{"compound": "gurimite (barium orthovanadate)", "system": "(0001) plane strained biaxially by +2%", "measured": "unstrained Ba3V2O8 (R-3m): band gap 3.8 eV (powder, diffuse reflectance)", "method": "evGW@r²SCAN", "calculated smallest direct gap [eV]": 7.366}
{"compound": "zinc selenide", "space_group": "I4/m, tetragonal", "measured": "ZnSe (zincblende, F-43m): band gap 2.7 eV (298 K)", "method": "DD-RSH-CAM", "calculated smallest direct gap [eV]": 3.003}
{"compound": "cobalt(III) oxide", "space_group": "Ia-3, cubic", "method": "MN15-L", "calculated smallest direct gap [eV]": 0.786}
{"compound": "Hg3Zn3Se5Te", "space_group": "P3m1, trigonal", "method": "HSE06 hybrid DFT", "calculated smallest direct gap [eV]": 0.631}
{"compound": "C10H7F2N3O", "space_group": "P-1, triclinic", "system": "under an applied pressure of 1 GPa", "method": "HSE03", "calculated smallest direct gap [eV]": 4.038}
{"compound": "In5AlP5Sb", "space_group": "Pmm2, orthorhombic", "method": "SOGGA", "calculated smallest direct gap [eV]": 0.323}
{"compound": "LiNCO", "space_group": "R3m", "method": "optB88-vdW", "calculated smallest direct gap [eV]": 5.012}
{"compound": "WMoSSe3", "space_group": "P2_1/m, monoclinic", "system": "under an applied pressure of 1.5 GPa", "method": "MS2", "calculated smallest direct gap [eV]": 1.316}
{"compound": "alpha-carbon tetrafluoride", "system": "under an applied pressure of 0.5 GPa", "method": "MS2", "calculated smallest direct gap [eV]": 10.18}
{"compound": "NaAg2AlF6", "space_group": "Fm-3m, cubic", "system": "under an applied pressure of 3 GPa", "method": "DD-r²SCANH", "calculated smallest direct gap [eV]": 7.104}
{"compound": "MgGa2SnO6", "space_group": "R3", "method": "WC", "calculated smallest direct gap [eV]": 2.682}
{"compound": "Mg2CdS2Te", "space_group": "Cmc21", "system": "+4.5% biaxial strain in the (001) plane", "method": "r²SCANh", "calculated smallest direct gap [eV]": 3.005}
{"compound": "ε-Bi2O3", "space_group": "Pccn", "system": "+1% uniaxial strain along [100]", "measured": "unstrained Bi2O3 (β, tetragonal, P-421c): band gap 2.58 eV", "method": "GW (G0W0 from r²SCAN)", "calculated smallest direct gap [eV]": 3.266, "median energy of the optical transitions [eV]": 7.063}
{"compound": "C6H4ClNO", "space_group": "P2_1, monoclinic", "system": "under an applied pressure of 0.5 GPa", "method": "r²SCAN+D3(BJ)", "calculated smallest direct gap [eV]": 1.126}
{"compound": "LiZn2ScO4", "space_group": "I-42m, tetragonal", "system": "in the unit cell of LiZn2GaO4", "method": "HSE06 hybrid DFT", "calculated smallest direct gap [eV]": 4.726}
{"compound": "CaPbMo2O8", "space_group": "I-4", "method": "DFT (PBEsol)", "calculated smallest direct gap [eV]": 2.869}